According to HSE06, As3Cd3PbSb3Sn2 (Cm) has an average volume per atom of 32.1 Å^3/atom.
According to PBEsol, scheelite-type GeO4U(001) (11.0 Å thick film) (remark: doubtful) has a work function φ of 4.20 eV.
According to DD-r²SCANH, ordered K2CuAs0.5Sb0.5 (Amm2) has a theoretical widest band gap in the vicinity of the Fermi level of 2.133 eV and a theoretical E_gap (HOMO-LUMO) of 2.133 eV.
At the PBEsol level, PdNi4Cu4 (I4/mmm) (remark: without LO-TO splitting) shows a top zone-centre optical mode of 274 cm^-1.
At the r²SCAN+D3(BJ) level, Ga substituting for Pt in TiPtS4 (P-3m1) (1 in 6) shows a substitutional energy of -0.11 eV.
At the TM level, the (100) surface of RhAs (Pnma) (8.4 Å film) shows a work function φ of 4.85 eV.
According to r²SCAN+D3(BJ), SSeSn (Pm) has a theoretical widest band gap in the vicinity of the Fermi level of 1.067 eV and a theoretical E_gap (HOMO-LUMO) of 1.067 eV. Measurements on SSeSn (alloy, P-3m1) find a band gap of 1.59 eV (nanostructure, diffuse reflectance).
According to PET-OMat-S (machine-learned potential), the (100) surface plane of Zn-In-Al compound Zn2InAl2 (I4/mmm) (4.0 Å thick film) has a surface energy of 0.75 J/m².